When Li2O (Fm-3m) is measured, the volume is 8.22 Å³/atom (diffraction). At the LDA level, Li2O (space group Fm-3m) shows an atomic volume of 7.8 Å³ per atom.
At the HSE06+D3(BJ) level, Y2SiBr2 (space group R-3m) shows an atomic volume of 27.3 Å³ per atom.
According to PBEsol, ScRh2NiB (space group P4/mmm) ((110)-plane biaxial strain: +1.5%) has an atomic volume of 13.0 Å³ per atom.
According to rVV10, ThOHBr (space group R-3m) has an atomic volume of 18.3 Å³ per atom.